Formula & Space group & Case & Functional & Remark & Calculated E_gap [eV] & measured \\
\hline
Sn₃S₄Se₂ & P3m1, trigonal & - & HSE06 & - & 1.57 & - \\
zincblende BP & - & - & B1WC & - & 2.06 & band gap = 2.0 eV (adamantine, 300 K) \\
Al₃NPAs & Imm2, orthorhombic & P = 7.5 GPa & r²SCAN0 & - & 2.30 & - \\
NiTiSi & P6₃mc, hexagonal & - & HSE06 & - & 0.00 & - \\
Cd₂SrK₂S₄ & C2/m, monoclinic & - & HSE06 & - & 2.67 & - \\
AlAgSe₂ & P4̄m2, tetragonal & - & HSE06 & - & 1.81 & AlAgSe2 (I-42d): band gap = 2.55 eV \\
BeKAs & P6̄m2, hexagonal & - & GW (G₀W₀@r²SCAN) & - & 2.02 & - \\
YTaC2 & R-3m & - & HSE12 & - & 0.00 & - \\
Al₃GaN₂P₂ & Pm, monoclinic & +4.5% axial strain along [001] at fixed cross-section & r2SCAN & - & 0.83 & - \\
SnHgCuNaSe₄ & I4̄, tetragonal & (110) in-plane biaxial strain of -2.4% & vdW-DF-C09 & - & 0.00 & - \\
ordered CdSe₀.₃₇₅Te₀.₆₂₅ & P3m1, trigonal & - & HSE06 & - & 1.10 & - \\
chalcopyrite InCuTe₂ & - & uniaxial strain ∥ [100]: -1% & HISS & - & 1.45 & unstrained InCuTe2 (chalcopyrite, I-42d): band gap = 0.95 eV (298 K) \\
Ge₂Si & I4₁/amd, tetragonal & - & HLE17 & - & 0.92 & - \\
BiSeBr & P21/m & +2.25% shear strain between [010] and [100] & r²SCAN-L & - & 1.51 & unstrained BiSeBr (Pnma): band gap = 1.5 eV (experimental value quoted from Springer Materials) \\
SmOBr & P4/nmm, tetragonal & - & HSE06 & doubtful: it relaxed to a cell whose proportions differ from the given one's by over 8% & 3.30 & - \\
2H-MoTe₂ & P6₃/mmc, hexagonal & - & optB88-vdW & - & 0.77 & band gap = 1.0 eV (2H, indirect, bulk) \\
cubic BAs & F-43m & +3.6% shear strain between [110] and [001] & PBEsol & - & 0.86 & unstrained BAs (zincblende, F-43m): band gap = 1.82 eV \\
Al₄CuIr₂ & R3̄m, rhombohedral & +0.75% [11̄00]/[112̄0] shear strain & HSE06 & - & 0.00 & - \\
GaS & R3̄m, rhombohedral & uniaxial strain ∥ [112̄0]: -3% & rev-vdW-DF2 & - & 1.54 & GaS (3-layer polytype, R-3m): band gap = 2.55 eV (film, room-temperature photoluminescence) \\
Ni₂BaP₂ & I4/mmm, tetragonal & P = 3 GPa & optPBE-vdW & - & 0.00 & Ni2BaP2 (122 type, I4/mmm) at ambient pressure: band gap = 0 eV (a metal, no gap) \\
GaCuNi₂ & I4/mmm, tetragonal & - & LDA & - & 0.00 & - \\
Pb₂AgLiBr₆ & R3, rhombohedral & at the lattice parameters of LiAgPb₂Cl₆ & HSE06 & - & 3.84 & - \\
SnPd₄ & Cmmm, orthorhombic & - & TM & - & 0.00 & - \\
Zn₃Rh₂La & P6/mmm, hexagonal & - & r²SCAN+SOC & - & 0.00 & - \\